First-principles data

| formula | symmetry | method | bulk elastic modulus [GPa] | measured |
|---|---|---|---|---|
| TiVO4 | C2/m | r²SCAN+U | 192 | - |
| orthorhombic FeGaO3 | Pna2_1 | DFT (r2SCAN) | 192 | bulk modulus 226 GPa (Pc2_1n) |
| Ba4ZnScRuMoO12 | Pmmn | r²SCAN+U+rVV10 | 155 | - |
| BaTiS3 | Pna2_1 | r²SCAN+rVV10 | 53 | BaTiS3 (P63/mmc): bulk modulus 55.4 GPa (powder, synchrotron XRD in a diamond anvil cell) |